Task: estimate the PBEsol result for Sc4Al2As5Se (space group P1).
Answer: transverse sound velocity v<sub>t</sub> of the polycrystalline aggregate 2.972 km/s and Debye temperature derived from elastic moduli 366.2 K

Task: estimate the r2SCAN+rVV10 result for a (11-20)-oriented ScRu<sub>2</sub>CoGa<sub>4</sub> surface (space group R-3m) (thickness t = 10.6 Å).
Answer: work function φ 4.58 eV

Q: What does HSE06 give for a neutral vacancy on the Ni sublattice (site 2 of 3) in Sr<sub>2</sub>Ni<sub>4</sub>SnSb<sub>3</sub> (space group P-4m2) (30 atoms/cell)?
A: The average DOS within approximately ±0.4 eV of the Fermi level is 0.432 states/eV per atom.

Task: estimate the PBEsol result for BaNi<sub>2</sub>P<sub>2</sub>O<sub>8</sub> (space group R-3).
Answer: largest local magnetic moment (spin contribution) 1.577 Bohr magnetons
When it is measured, the ordered moment is 2 μB (for Ni, 4.2 K, neutron diffraction).

Q: What does PBEsol give for TiNbSb (space group I4mm) (remark: without LO-TO splitting)?
A: The highest optical phonon frequency at Γ is 244 1/cm.

Task: estimate the PBEsol+DMFT result for Rh<sub>2</sub>Ni<sub>3</sub> (space group Immm).
Answer: maximum long-time d-shell magnetic moment in the paramagnetic phase 0.261 Bohr magnetons, largest instantaneous d-shell magnetic moment 1.265 Bohr magnetons and m*/m<sub>band</sub> 1.664

Q: What does HSE06 give for a (010)-oriented Hf<sub>3</sub>TaNb<sub>2</sub>C<sub>6</sub> surface (space group C2/m) (thickness t = 14.4 Å)?
A: The average DOS within approximately ±0.2 eV of the Fermi level is 0.216 states/eV per atom.

Task: estimate the HSE06 result for a (100)-oriented TaNi<sub>2</sub>Al<sub>5</sub> surface (space group I4/mmm) (thickness t = 5.9 Å).
Answer: calculated VBM–CBM gap 0.00 eV